Calculated properties

compound, space group, system, theory, remark, atomic volume [Å³ per atom], experimental value
Cd5Hg2STe6, "Cm, no. 8", -, DFT (r2SCAN), -, 33.8, -
ordered Rb0.25Li0.75InH, "Pm, no. 6", -, DFT (PBEsol), -, 23.1, -
Hf-Zr-Ni-Co compound HfZrNiCo, "F-43m, no. 216", -, DFT (PBEsol), -, 15.5, -
Pd-Au-Sn compound Pd3Au2Sn3, "R-3m, no. 166", -, hybrid DFT (HSE06), -, 18.6, -
BaSrRhGe (barium strontium rhodium germanide), "R3m, no. 160", -, PET-OMat-S (machine-learned potential), -, 35.7, -
C8H20Cu2I2N4S4, "P-1, no. 2", pressure: 0.5 GPa, r2SCAN+D3(BJ), -, 11.6, "C8H20Cu2I2N4S4 (P-1) at ambient pressure: volume = 12.75 Å³/atom (296 K, diffraction)"
Hf4Fe3Ir, P4/mmm, -, DFT (PBEsol), -, 15.5, -
ordered SnS1.5Te0.25Se0.25, "Pm, no. 6", -, rev-vdW-DF2, -, 25.6, -
In2SiSTe2, "P3m1, no. 156", -, optPBE-vdW, -, 27.8, -
TlAgCdS2 (thallium silver cadmium sulfide), "P2/c, no. 13", -, DFT (r2SCAN), -, 26.2, -
CoBiO3 (cobalt bismuth oxide), "Pm-3m, no. 221", -, PET-OMat-S (machine-learned potential), -, 11.0, -
Ca2HfNbSe6, P4/mmm, -, DFT (PBEsol), -, 26.0, -
ErMoN2 (erbium molybdenum nitride), "R-3m, no. 166", -, MACE-MPA-0 (machine-learned potential), not the ground state, 11.8, -
Cs-Au-Bi compound Cs2AuBi, "Cmcm, no. 63", under biaxial strain of -1.5% in the (001) plane, DFT (PBEsol), -, 41.7, -
Nb2Rh2TlSb (niobium rhodium thallium antimonide), "I-42d, no. 122", -, DFT (PBEsol), -, 19.3, -
TaIrP (tantalum iridium phosphide), "Pnma, no. 62", -, DFT (PBEsol), -, 14.2, -